Computed values

InTe (space group No. 160), under biaxial strain of -3% in the (0001) plane; rev-vdW-DF2; atomic volume 34.7 Å^3/atom; vs measured: unstrained InTe (Fm-3m): volume 29.22 Å³/atom (diffraction)
AlGa3P2Sb2 (space group No. 35), +4.5% [001] uniaxial strain; SevenNet-0 (machine-learned potential); atomic volume 25.1 Å^3/atom
Zn3CdO4 (space group Pm-3m); vdW-DF3-opt2; atomic volume 10.9 Å^3/atom
Sn3Se4Te2 (space group No. 156), at 1 gigapascals; rVV10 (remark: doubtful: it relaxed to a cell whose proportions differ from the given one's by over 8%); atomic volume 27.7 Å^3/atom
Cu4Ni (space group No. 87), under biaxial strain of +2.4% in the (001) plane; PET-OMAD-S (machine-learned potential); atomic volume 11.2 Å^3/atom
NiZn8 (space group I4/mmm); DFT (PBEsol); atomic volume 13.2 Å^3/atom
CuPtCoTi (space group No. 216); DFT (PBEsol); atomic volume 12.9 Å^3/atom
MgBaAs2 (space group No. 187); SevenNet-0 (machine-learned potential); atomic volume 28.4 Å^3/atom
VW2NbC4 (space group Cmmm); DFT (PBEsol); atomic volume 10.1 Å^3/atom
Rb3TaSe2Po2 (space group Fmm2); DFT (PBEsol); atomic volume 40.1 Å^3/atom
Zn2RbCsAs2 (space group No. 164); PBEsol+D3(BJ); atomic volume 27.4 Å^3/atom
AlBNP (space group No. 26), under biaxial strain of +3% in the (001) plane; PET-OMat-S (machine-learned potential); atomic volume 12.2 Å^3/atom